1. Pd2PtNi3 in R-3m: PBEsol+DMFT calculated bandgap 0.0 eV
2. monoclinic Ag₃OPTe₃ in Cm: mBEEF (remark: doubtful: it includes the strain energy of another functional's geometry) E_f -0.4 eV atom⁻¹
3. orthorhombic Hf₁₁Mo in Immm: DFT-HSE06 calculated bandgap 0.0 eV
4. Ta3Sb4 in I4/mmm: DFT-r2SCAN volume per atom 21 Å³ per atom
5. tetragonal Al₂Ga₂Lu in I4/mmm, +1% biaxial strain in the (001) plane: DFT-PBEsol average DOS within approximately ±0.2 eV of the Fermi level 0.401 states/eV per atom, average in-plane stress (tensile positive) 1.289 GPa
6. monoclinic AgCdS₂Tl in P2/c, on the lattice of KAgCdS2: DFT-r2SCAN conduction-band effective mass 0.39 m_0
7. tetragonal iron(III) antimonate (FeSbO₄) in I4₁md, spins alternating (001) planes: DFT-HSE06 magnetic moment 0.0 μB/atom
8. hexagonal AgBiC₂Zr₄ in P6̄m2: MACE-MPA-0 (machine-learned potential) compression modulus 118 GPa
9. Ge3SbO4F3 in P1, on the lattice of Ge3PO4F3: DFT-r2SCAN calculated E_g^dir 2.846 eV
10. HfTi2GeO8 in Cmmm: MS2 (remark: doubtful: it includes the strain energy of another functional's geometry) E_f -2.9 eV atom⁻¹
11. Mg2NaAlTe4 in I-42m: DFT-r2SCAN conduction-band effective mass 0.21 m_0
12. rhombohedral COSe in R3m, on the lattice of COS: DD-RSH-CAM calculated bandgap 6.5 eV
13. C8H20Cl4Se2Sn in P21/c, at 2 GPa: r2SCAN+D3(BJ) cell length a 6.746 Å, lattice constant b 11.01 Å, lattice parameter c 9.874 Å, mass per unit volume 2.441 g/cm3, average nearest-neighbour interatomic distance 1.331 Å, shortest Se nearest-neighbour distance 1.956 Å; vs measured: C8H20Cl4Se2Sn (P21/c): a = 7.124, b = 11.536, c = 10.243 Å (single crystal, 120 K, single-crystal X-ray diffraction, on the paper's own axes)
14. monoclinic benzene (C₆H₆) in P2₁/c, +1.5% biaxial strain in the (001) plane: PBEsol+D3(BJ) conduction-band effective mass 1.53 m_0
15. Y3CoAl3Si2 in P-62m: DFT-r2SCAN cell length a 6.854 Å, lattice parameter c 4.157 Å, mass per unit volume 4.545 g/cm3, average nearest-neighbour interatomic distance 2.685 Å, shortest Co nearest-neighbour distance 2.605 Å, maximum first-shell Co–neighbour separation r_max 2.774 Å
16. orthorhombic Hf₃OPb in Cmcm: AM05 (remark: doubtful: it includes the strain energy of another functional's geometry) E_f -1.0 eV atom⁻¹
17. monoclinic CuTa in P2₁/m: DFT-PBEsol (remark: doubtful: it relaxed to a cell whose proportions differ from the given one's by over 8%) volume per atom 15 Å³ per atom
18. AlSe, sheet, +2% biaxial strain in its plane: DFT-r2SCAN average nearest-neighbour interatomic distance 2.472 Å, geometric thickness (center to center of the outermost atoms) 4.785 Å, shortest Se nearest-neighbour distance 2.472 Å, maximum first-shell Se–neighbour separation r_max 2.472 Å
19. cubic Br₆TlV in F4̄3m: evGW@r2SCAN calculated E_g^dir 2.808 eV, median optical excitation energy 5.648 eV
20. tetragonal NiV₂ in I4/mmm: PET-OMat-S (machine-learned potential) (remark: doubtful: the cell is unstable against strain in DFT) elastic tensor component C11 200.2 GPa, elastic tensor component C12 222.2 GPa, elastic tensor component C13 137.7 GPa, elastic tensor component C33 264.9 GPa, elastic tensor component C44 53.57 GPa
21. tetragonal PbS₅Zn₄ in I4̄m2: DFT-PBEsol conduction-band effective mass 0.75 m_0
22. monoclinic ordered Ag₄Al₁.₅Ga₁.₅ in Pm, Pm order with 58% unlike pairs: DFT-PBEsol average DOS within approximately ±0.4 eV of the Fermi level 0.287 states/eV per atom, energy relative to the Pm ordering with 67% unlike pairs 0.293 meV atom⁻¹
23. monoclinic As₆LaY₅ in C2/m, -1% biaxial strain in the (010) plane: DFT-r2SCAN volume per atom 25 Å³ per atom
24. Cd3MgSe4 in R3m: DFT-r2SCAN compression modulus 51 GPa
25. monoclinic Ag₂Sn₅ in C2/m: DFT-PBEsol volume per atom 24 Å³ per atom
26. rhombohedral ordered SnS₀.₂Te₀.₈ in R3̄m, +2% biaxial strain in the (10-10) plane: SevenNet-0 (machine-learned potential) volume per atom 32 Å³ per atom
27. monoclinic CrMoO₆Sr in Cm: DFT-PBEsol mass per unit volume 3.684 g/cm3, average nearest-neighbour interatomic distance 1.831 Å, cell length a 11.19 Å, lattice constant b 3.853 Å, lattice parameter c 7.115 Å, angle β between the conventional lattice vectors a and c 103.1 deg
28. trigonal Ba₂CoO₂S₂Zn in P3m1, +3.6% biaxial strain in the (0001) plane, other dimensions held: DFT-r2SCAN calculated bandgap 1.5 eV
29. orthorhombic GeO₄Ti in Cmmm: DFT (LDA) conduction-band effective mass 0.56 m_0
30. W2FeB2 in P4/mbm: DFT (LDA) magnetic moment 0.3 μB/atom
31. Hg2Mg6S7Se in P3m1, on the lattice of Hg2Cd6S7Se: DFT-r2SCAN hole effective mass (harmonic mean over directions) 0.535 m_0
32. monoclinic C₂N₂S₄ in P2₁/c: HSE06+D3(BJ) calculated bandgap 4.0 eV